Crystal, Symmetry, System, Theory, Remark, Result, observed
Ba2O6SnZr, #225, -, HSE06@PBE, -, theoretical smallest valence-to-conduction band gap at the same k-point 6.035 eV, "BaZr0.5Sn0.5O3 (alloy, Pm-3m): band gap = 4.2 eV (UV-vis diffuse reflectance at room temperature)"
PtAu, R-3m, -0.8% biaxial strain in the (0001) plane, DFT (PBEsol), -, unit-cell edge length a 2.795 angstrom; length of lattice vector c 14.19 angstrom; density ρ 20.35 g/cc; mean nearest-neighbor separation 2.795 angstrom; smallest first-neighbour distance of gold 2.795 angstrom; d_max from Au to its first coordination shell 2.863 angstrom, -
Cr2MgO8Zn, #3, -, DFT (PBE), -, mean atomic volume 10.4 Å³ per atom, -
AgCo, #166, spins alternating (0001) planes, DFT (PBEsol), -, net magnetization 0.00 μB per atom, -
Ag2CdTl, Pmm2, -, SevenNet-l3i5 (machine-learned potential), -, ΔE_f 0.05 eV/atom, -
kagome LuMn6Sn6, #191, no spin, DFT-LDA, doubtful: it includes the strain energy of another functional's geometry, energy relative to the FM-initialized state 245.6 meV per Mn atom, -
Hg3Mn7O14Sr2, #12, -, PBE+U, -, net magnetization 1.04 μB per atom, -
layered hexagonal AlN, P63/mmc, -, PBE0@PBE, -, theoretical smallest valence-to-conduction band gap at the same k-point 5.334 eV, "AlN (F-43m): smallest direct gap = 5.93 eV (film, spectroscopic ellipsometry)"